DFT results

r2SCAN and r2SCAN+rVV10 run on SrGeS3 [C2/m] finished: ε∞ = 5.08, ε_ion = 5.97, refraction index = 2.25, optical birefringence = 0.198, normal-incidence reflectance below the band gap = 0.149, αe = 16.5 Å³ per formula unit
HSE06 hybrid DFT run on NiAlCrO4 [P4122] finished: ε∞ = 3.98, refraction index = 1.99, optical birefringence = 0.003, normal-incidence reflectance below the band gap = 0.110, αe = 8.10 Å³ per formula unit
r2SCAN meta-GGA run on BiCa2SbO6 [R3, #146] finished: ε∞ = 4.46, ε_ion = 13.5, refraction index = 2.11, optical birefringence = 0.010, normal-incidence reflectance below the band gap = 0.128, αe = 18.2 Å³ per formula unit
r2SCAN meta-GGA run on Ca4SbPO [I4mm, #107] finished: ε∞ = 7.01, ε_ion = 12.9, refraction index = 2.65, optical birefringence = 0.074, normal-incidence reflectance below the band gap = 0.204, αe = 26.6 Å³ per formula unit
HSE06 hybrid DFT run on Te2SO4F6 [P212121, #19] finished: ε∞ = 2.58, refraction index = 1.61, optical birefringence = 0.087, normal-incidence reflectance below the band gap = 0.054, αe = 16.4 Å³ per formula unit
HSE06 hybrid DFT run on BaRh2P4O14 [P-1, #2] finished: ε∞ = 3.17, refraction index = 1.78, optical birefringence = 0.077, normal-incidence reflectance below the band gap = 0.079, αe = 27.8 Å³ per formula unit
HSE06 hybrid DFT run on YAuS2 [P63/mmc] finished: ε∞ = 5.26, refraction index = 2.29, optical birefringence = 0.376, normal-incidence reflectance below the band gap = 0.154, αe = 14.7 Å³ per formula unit
r2SCAN+U and HSE06 run on SrNi2P2O8 [P-1, #2] finished: ε∞ = 3.02, ε_ion = 5.14, refraction index = 1.74, optical birefringence = 0.056, normal-incidence reflectance below the band gap = 0.073, αe = 14.4 Å³ per formula unit
r2SCAN and HSE06 run on TiMnLa2S6 [P21/c, #14] finished: ε∞ = 8.46, ε_ion = 40.3, refraction index = 2.91, optical birefringence = 0.107, normal-incidence reflectance below the band gap = 0.238, αe = 36.7 Å³ per formula unit
r2SCAN and r2SCAN+rVV10 run on SrCa2Te3 [Immm] finished: ε∞ = 5.74, ε_ion = 5.40, refraction index = 2.40, optical birefringence = 0.001, normal-incidence reflectance below the band gap = 0.169, αe = 29.5 Å³ per formula unit
HSE06 hybrid DFT run on Co3Rb2S4 [Ibam, #72] finished: ε∞ = 4.88, refraction index = 2.21, optical birefringence = 0.352, normal-incidence reflectance below the band gap = 0.142, αe = 27.6 Å³ per formula unit
HSE06 hybrid DFT run on BaAg2SiTe3Se [Cm] finished: ε∞ = 7.35, refraction index = 2.71, optical birefringence = 0.290, normal-incidence reflectance below the band gap = 0.213, αe = 39.0 Å³ per formula unit
r2SCAN and r2SCAN+rVV10 run on InTmBa2Se5 [Cmc21, #36] finished: ε∞ = 6.09, ε_ion = 6.94, refraction index = 2.47, optical birefringence = 0.092, normal-incidence reflectance below the band gap = 0.179, αe = 39.7 Å³ per formula unit
r2SCAN+U and HSE06 run on V2MgO4 [Cm, #8] finished: ε∞ = 4.32, ε_ion = 7.44, refraction index = 2.08, optical birefringence = 0.122, normal-incidence reflectance below the band gap = 0.123, αe = 9.37 Å³ per formula unit
r2SCAN meta-GGA run on Be2KB3O7 [C2/c, #15] finished: ε∞ = 2.45, ε_ion = 2.41, refraction index = 1.56, optical birefringence = 0.097, normal-incidence reflectance below the band gap = 0.048, αe = 10.8 Å³ per formula unit
r2SCAN meta-GGA run on TbNaO2 [I41/amd, #141] finished: ε∞ = 3.54, ε_ion = 15.7, refraction index = 1.88, optical birefringence = 0.019, normal-incidence reflectance below the band gap = 0.094, αe = 6.02 Å³ per formula unit
HSE06 hybrid DFT run on Bi2CaO4 [C2/m, #12] finished: ε∞ = 4.35, refraction index = 2.08, optical birefringence = 0.344, normal-incidence reflectance below the band gap = 0.124, αe = 15.3 Å³ per formula unit
HSE06 hybrid DFT run on cubic spinel Cr2CdO4 finished: ε∞ = 4.48, refraction index = 2.12, optical birefringence = 0.000, normal-incidence reflectance below the band gap = 0.128, αe = 10.3 Å³ per formula unit [measured: electronic permittivity 4.6 (cubic spinel, single crystal, infrared reflectivity fit)]
r2SCAN and HSE06 run on Li3CeSb2 [P-3m1] finished: ε∞ = 12.4, ε_ion = 12.1, refraction index = 3.53, optical birefringence = 0.032, normal-incidence reflectance below the band gap = 0.312, αe = 25.9 Å³ per formula unit
HSE06 hybrid DFT run on RbLaSiC4N8 [I-4, #82] finished: ε∞ = 2.98, refraction index = 1.73, optical birefringence = 0.196, normal-incidence reflectance below the band gap = 0.071, αe = 23.6 Å³ per formula unit
r2SCAN and r2SCAN+rVV10 run on SiOF2 [Pnna, #52] (remark: has imaginary modes) finished: ε∞ = 1.77, refraction index = 1.33, optical birefringence = 0.041, normal-incidence reflectance below the band gap = 0.020, αe = 3.12 Å³ per formula unit, maximum polar-mode LO frequency ωLO = 1178 cm-1
PBEsol+U run on MnEuSbF [P4/nmm, #129] finished: ε∞ = 8.38, ε_ion = 8.02, refraction index = 2.90, optical birefringence = 0.592, normal-incidence reflectance below the band gap = 0.237, αe = 14.9 Å³ per formula unit
r2SCAN and r2SCAN+rVV10 run on Ga2CaTe4 [I422, #97] finished: ε∞ = 9.28, ε_ion = 7.36, refraction index = 3.05, optical birefringence = 0.503, normal-incidence reflectance below the band gap = 0.256, αe = 37.9 Å³ per formula unit
r2SCAN meta-GGA run on NaLaS2O8 [P-1, #2] finished: ε∞ = 2.81, ε_ion = 6.79, refraction index = 1.68, optical birefringence = 0.075, normal-incidence reflectance below the band gap = 0.064, αe = 13.5 Å³ per formula unit